With DFT-PBEsol, we obtain for trigonal CuNiCo [P3m1] a near-Fermi-level density of states (DOS, window half-width ≈ 0.2 eV) of 1.111 states/eV per atom, a Fermi-surface average of v_F of 2.929 10⁵ m/s, a spin polarisation of the electronic states near the Fermi level of -68.13 % and a max. atomic spin moment m_s of 1.673 μ_B.
With DFT (LDA), we obtain for monoclinic tetraphosphorus pentasulfide [P21/m] (+1.5% strain applied along the [001] axis) a calculated min. direct gap of 2.096 eV.
With rev-vdW-DF2, we obtain for hexagonal Sn2SiC [P-6m2] an E_form of 1.36 eV atom⁻¹.
Calculations on NaCl-type holmium monobismuthide with DFT-PBEsol yield a cell length a of 6.280 Å, a volumetric mass density of 10.03 g/cm^3, a mean nearest-neighbour (NN) spacing of 3.140 Å, a minimum first-shell distance around Bi of 3.140 Å and a first-shell Bi bond distance (max.) of 3.140 Å. When it is measured, a = 6.21 Å (single crystal, 6 K, low-temperature single-crystal X-ray diffraction).
Calculations on wurtzite-stannite AZTS with DFT (LDA) yield an average electron effective mass of 0.10 m₀.
Calculations on RuO4 [C2/c] with HSEsol yield a calculated min. direct gap of 3.558 eV.
With DFT-PBEsol, we obtain for hexagonal SbAgSn2Al2 [P-6m2] (fixed SbAgSn2In2 cell) (remark: doubtful: the k-mesh, or the interpolation on it, may be too coarse) a near-Fermi-level density of states (DOS, window half-width ≈ 0.2 eV) of 0.388 states/eV per atom.
Calculations on a sheet of lead monotelluride (fixed SnTe cell) with HSE06@PBE yield an E_vac − E_VBM of 4.32 eV.
With PET-MAD-S 1.6 (machine-learned potential), we obtain for hexagonal Mo2W3N5 [P-6m2] a VRH shear modulus G of 116.5 GPa, a Young's modulus (Voigt–Reuss–Hill average) of 311.2 GPa, a stiffness matrix element C11 of 498.0 GPa, a stiffness matrix element C12 of 195.6 GPa, a stiffness matrix element C13 of 218.7 GPa and a stiffness matrix element C33 of 590.6 GPa.
With DFT-PBE, we obtain for CuAlCr4S8 [F-43m] (+1.5% biaxial strain in the (001) plane, other dimensions held) a max. atomic spin moment m_s of 2.698 μ_B, a strain energy of 4.976 meV per atom and an average in-plane normal stress (+ tensile, − compressive) of 2.912 GPa. Measurements on unstrained CuAlCr4S8 (F-43m) find an ordered moment of 2.2 μB (for Cr, 2 K, powder neutron diffraction).
Calculations on tetragonal NiCoPd [I4mm] with revTPSS yield a magnetization M of 0.97 μB per atom.
With DFT-PBEsol, we obtain for α-LiAlO2 [R-3m] a low-frequency dielectric constant of 11.3.
Calculations on tetragonal PbZrBa2O6 [P4/mmm] (-3% strain applied along the [001] axis) with GLLB-SC yield a calculated min. direct gap of 2.585 eV.
With DFT (LDA), we obtain for orthorhombic Zn3SiTe [Pmmm] (remark: doubtful) a lattice parameter c of 5.637 Å.
Calculations on a sheet of Ti2HfSe5Te with DFT-PBEsol yield a near-Fermi-level density of states (DOS, window half-width ≈ 0.2 eV) of 0.284 states/eV per atom.
Calculations on AlB2-type tungsten diboride [P6/mmm] with DFT-PBEsol yield a lowest zone-centre optic mode frequency (negative when imaginary) of 218.0 cm-1.
With DFT (LDA), we obtain for orthorhombic Zn5SSe3Te [Imm2] a calculated min. direct gap of 0.749 eV.
With PET-OMat-S (machine-learned potential), we obtain for monoclinic hafnium(IV) oxide a mean atomic volume of 11.7 Å^3/atom. In the lab, it shows a volume of 11.53 Å³/atom (diffraction).
With DFT-PBE, we obtain for cubic FeNi [Pm-3m] a magnetization M of 1.76 μB per atom. As measured, Fe0.5Ni0.5 (alloy, Fm-3m) has a saturation moment per atom of 1.56 μB (single crystal, 300 K, disordered, volume magnetization).
With revPBE, we obtain for HfRuP [P-62m] an E_form of -1.04 eV atom⁻¹.
Calculations on tetragonal Zr2LaKO6 [P4/mmm] (fixed KLaTi2O6 cell) with PBEsol+U yield a calculated min. direct gap of 3.040 eV.
Calculations on hexagonal ZrHf [P-6m2] ((0001) biaxial strain, ε = -1%) with DFT-PBEsol yield a mean atomic volume of 21.7 Å^3/atom.
Calculations on cubic Fe2Sc [Fd-3m] with DFT-PBE yield a mean atomic volume of 14.0 Å^3/atom. Experimentally, it has a volume of 14.53 Å³/atom (diffraction).
Calculations on rhombohedral Ni4CoSi10 [R-3m] (-1.5% strain applied along the [0001] axis) with DFT-PBE yield a mean strain normal to the load axis of 0.393 %.
Calculations on orthorhombic NbScSr2O6 [Pmm2] with MACE-MPA-0 (machine-learned potential) yield a lowest zone-centre optic mode frequency (negative when imaginary) of -115.0 cm-1.
Calculations on orthorhombic VTi [Pmmn] with PET-MAD-S 1.6 (machine-learned potential) yield an E_form of 0.14 eV atom⁻¹.
With SevenNet-l3i5 (machine-learned potential), we obtain for hexagonal TlMo3Te3 [P63/m] ((10-10) biaxial strain, ε = -0.5%) a strain energy of 0.354 meV per atom and an average in-plane normal stress (+ tensile, − compressive) of -0.420 GPa.
Calculations on tetragonal NiCoFe2 [P4mm] (+3% strain applied along the [110] axis) with DFT-PBEsol yield a near-Fermi-level density of states (DOS, window half-width ≈ 0.4 eV) of 1.035 states/eV per atom, a spin polarisation of the electronic states near the Fermi level of -63.94 %, a max. atomic spin moment m_s of 2.714 μ_B, a strain energy of 7.522 meV per atom and a σ_uniaxial (tensile > 0) of 7.934 GPa.
Calculations on cubic cesium trifluorostannate [Pm-3m] with PET-MAD-S 1.6 (machine-learned potential) yield a compression modulus of 50 GPa.
With DFT-PBEsol, we obtain for Si6C5Ge [Cm] (-3% biaxial strain in the (010) plane) (remark: doubtful) a near-Fermi-level density of states (DOS, window half-width ≈ 0.4 eV) of 0.081 states/eV per atom and a strain energy of 31.30 meV per atom.
With GFN1-xTB (tight binding), we obtain for B1 silver monochloride a mean atomic volume of 21.7 Å^3/atom. In experiments on it, the volume is 21.33 Å³/atom (diffraction).
Calculations on orthorhombic Ti3NbSi2Ge2 [Pmmm] (+1.5% strain applied along the [010] axis) with PET-OMat-S (machine-learned potential) yield a mean atomic volume of 15.9 Å^3/atom.